First-principles data

DFT (PBEsol) predicts that orthorhombic GeSi$_2$W$_5$ in Ima2 (+1.2% biaxial strain parallel to (100)) has a lattice constant a of 4.902 Å, a lattice constant b of 9.775 Å, a lattice constant c of 9.787 Å, a density of 14.84 g/cm³, a mean distance to the nearest neighbour of 2.530 Å and a shortest distance from W to its first shell of neighbours of 2.451 Å.
DFT (PBE) gives hexagonal InNTiZr in P$\bar{6}$m2 (-0.75% biaxial strain parallel to (0001)) a lattice constant a of 3.169 Å, a lattice constant c of 14.67 Å, a density of 6.972 g/cm³, a mean distance to the nearest neighbour of 2.391 Å, a shortest distance from N to its first shell of neighbours of 2.108 Å and a longest distance from N to its first shell of neighbours of 2.272 Å.
r²SCAN+D3(BJ) gives hexagonal NbSSe in P6$_3$mc (pressure: 1 GPa) a lattice constant a of 3.381 Å, a lattice constant c of 12.36 Å, a density of 5.533 g/cm³, a mean distance to the nearest neighbour of 2.506 Å and a mean distance from the Nb site to its 6 nearest neighbours of 2.529 Å.
r²SCAN+D3(BJ) gives trigonal S$_3$SeSnW in P3m1 (+1% biaxial strain parallel to (0001)) a lattice constant a of 3.436 Å, a lattice constant c of 12.36 Å, a density of 6.276 g/cm³, a mean distance to the nearest neighbour of 2.529 Å, a shortest distance from Sn to its first shell of neighbours of 2.556 Å and a longest distance from Sn to its first shell of neighbours of 2.562 Å.
DFT (PBE) gives HfSiO4 in F-43m (remark: doubtful) a lattice constant a of 8.244 Å and a mean distance from the Hf site to its 4 nearest neighbours of 1.937 Å.
PBE+D3(BJ) predicts that orthorhombic Mo$_3$S$_8$W in Pmm2 (+2% biaxial strain parallel to (010)) has a lattice constant a of 3.214 Å, a lattice constant b of 12.01 Å, a lattice constant c of 5.567 Å, a density of 5.629 g/cm³, a mean distance to the nearest neighbour of 2.414 Å and a shortest distance from W to its first shell of neighbours of 2.411 Å.
PBE+D3(BJ) gives monoclinic AsIn$_2$SbSeTe$_5$ in Pm (+2% biaxial strain parallel to (001)) a lattice constant a of 7.330 Å, a lattice constant b of 4.249 Å, a lattice constant c of 9.651 Å, a density of 6.540 g/cm³, a mean distance to the nearest neighbour of 2.909 Å and a shortest distance from Te to its first shell of neighbours of 2.793 Å.
DFT (PBE) predicts that hexagonal O$_5$Sc$_2$Zn$_2$ in P6$_3$/mmc (-2.25% biaxial strain parallel to (11$\bar{2}$0)) has a lattice constant a of 3.333 Å, a lattice constant c of 22.61 Å, a density of 4.491 g/cm³, a mean distance to the nearest neighbour of 1.992 Å, a shortest distance from Zn to its first shell of neighbours of 1.960 Å and a longest distance from Zn to its first shell of neighbours of 2.041 Å.
r2SCAN meta-GGA gives rhombohedral Ag$_2$AuCuIn in R3m (pressure: 6 GPa) a lattice constant a of 2.943 Å, a lattice constant c of 33.20 Å, a density of 11.82 g/cm³, a mean distance to the nearest neighbour of 2.733 Å, a shortest distance from In to its first shell of neighbours of 2.705 Å and a longest distance from In to its first shell of neighbours of 2.943 Å.
DFT-LDA gives Cd8SnSiGe2 in I4/mmm a lattice constant a of 6.572 Å, a lattice constant c of 12.39 Å, a density of 7.390 g/cm³ and a mean distance to the nearest neighbour of 2.742 Å.
DFT (PBE) gives ordered TmMnGe₁.₅Si₀.₅ in Immm a lattice constant a of 4.339 Å, a lattice constant b of 8.735 Å and a lattice constant c of 15.25 Å.
DFT (PBE) gives monoclinic lutetium tantalate in P2/c a lattice constant a of 5.034 Å, a lattice constant b of 5.772 Å, a lattice constant c of 5.262 Å, a density of 9.139 g/cm³ and a mean distance to the nearest neighbour of 1.982 Å. When LuTaO4 (P2/c) is measured, a = 5.237, b = 5.424, c = 5.058 Å (M'-type fergusonite, P2/a, ceramic, P2/a setting, powder XRD, on the paper's own axes). When LuTaO4 (phase not stated) is measured, the density is 9.75 g/cm³.
DFT (PBEsol) predicts that monoclinic C$_5$GePb$_5$Sn in Cm has a lattice constant a of 6.637 Å, a lattice constant b of 11.48 Å, a lattice constant c of 6.597 Å, a density of 9.008 g/cm³, a mean distance to the nearest neighbour of 2.279 Å and a β of the conventional cell of 109.2 °.
r2SCAN meta-GGA gives W2IrPt in Pmm2 (-1.5% biaxial strain in the (100) plane) a lattice constant a of 2.787 Å, a lattice constant b of 4.404 Å, a lattice constant c of 4.827 Å, a density of 21.16 g/cm³, a mean distance to the nearest neighbour of 2.717 Å and a shortest distance from Pt to its first shell of neighbours of 2.718 Å.
DFT (PBE) gives HfSi2N4 in Cc (-2.4% uniaxial strain along [100]) a lattice constant a of 6.119 Å, a lattice constant b of 9.738 Å, a lattice constant c of 5.730 Å, a density of 6.400 g/cm³, a mean distance to the nearest neighbour of 1.762 Å and a shortest distance from Si to its first shell of neighbours of 1.668 Å.
rev-vdW-DF2 gives trigonal S$_3$Se$_3$Ti$_2$Zr in P3m1 (+3% uniaxial deformation along [1$\bar{1}$00]) a lattice constant a of 3.607 Å, a lattice constant c of 17.50 Å, a density of 4.457 g/cm³, a mean distance to the nearest neighbour of 2.532 Å, a shortest distance from Zr to its first shell of neighbours of 2.659 Å and a longest distance from Zr to its first shell of neighbours of 2.676 Å.
DFT (PBEsol) predicts that NaLiB2F8 in Amm2 has a lattice constant a of 6.589 Å, a lattice constant b of 6.520 Å, a lattice constant c of 6.340 Å, a density of 2.482 g/cm³ and a mean distance to the nearest neighbour of 1.533 Å.
DFT (PBEsol) gives trigonal As$_2$Ga$_2$InSb in P3m1 (+1.2% uniaxial deformation along [1$\bar{1}$00]) a lattice constant a of 4.235 Å, a lattice constant c of 10.39 Å, a density of 5.457 g/cm³, a mean distance to the nearest neighbour of 2.544 Å, a shortest distance from Ga to its first shell of neighbours of 2.467 Å and a longest distance from Ga to its first shell of neighbours of 2.645 Å.
DFT (PBEsol) predicts that orthorhombic Ge$_3$Ni$_8$Si in Imm2 has a lattice constant a of 3.946 Å, a lattice constant b of 9.983 Å, a lattice constant c of 6.844 Å, a density of 8.814 g/cm³, a mean distance to the nearest neighbour of 2.340 Å and a shortest distance from Ni to its first shell of neighbours of 2.249 Å.
r2SCAN meta-GGA predicts that rhombohedral Na$_2$O$_{11}$Ta$_4$ in R$\bar{3}$c has a lattice constant a of 6.222 Å, a lattice constant c of 36.73 Å, a density of 7.653 g/cm³ and a mean distance to the nearest neighbour of 2.037 Å. Measurements on it find a = 6.209, c = 36.619 Å (diffraction) and a density of 7.706 g/cm³ (natrotantite, calculated from X-ray cell).
DFT (PBEsol) predicts that orthorhombic BiHf$_2$KO$_6$ in Amm2 (pressure: 15 GPa) has a lattice constant a of 8.040 Å, a lattice constant b of 5.613 Å, a lattice constant c of 5.675 Å, a density of 9.089 g/cm³, a mean distance to the nearest neighbour of 2.085 Å and a shortest distance from Hf to its first shell of neighbours of 1.967 Å.
DFT (PBE) predicts that rhombohedral InN$_2$Sc in R$\bar{3}$m (-1.2% uniaxial deformation along [1$\bar{1}$00]) has a lattice constant a of 3.259 Å, a lattice constant c of 15.80 Å, a density of 6.386 g/cm³, a mean distance to the nearest neighbour of 2.267 Å, a shortest distance from Sc to its first shell of neighbours of 2.248 Å and a longest distance from Sc to its first shell of neighbours of 2.271 Å.
PBE+D3(BJ) predicts that PbSi4C7 in P-6 has a lattice constant a of 5.343 Å, a lattice constant c of 6.545 Å, a density of 4.142 g/cm³, a mean distance to the nearest neighbour of 1.699 Å, a shortest distance from C to its first shell of neighbours of 1.441 Å and a longest distance from C to its first shell of neighbours of 1.798 Å.
DFT (PBEsol) predicts that α-Si3N4 in P31c (-1.5% biaxial strain in the (0001) plane) has a lattice constant a of 7.657 Å, a lattice constant c of 5.686 Å, a density of 3.227 g/cm³, a mean distance to the nearest neighbour of 1.722 Å, a shortest distance from N to its first shell of neighbours of 1.716 Å and a longest distance from N to its first shell of neighbours of 1.746 Å. As measured, unstrained Si3N4 (α, P31c) has a = 7.748 Å (X-ray diffraction) and a density of 3.18 g/cm³ (ceramic, sintered).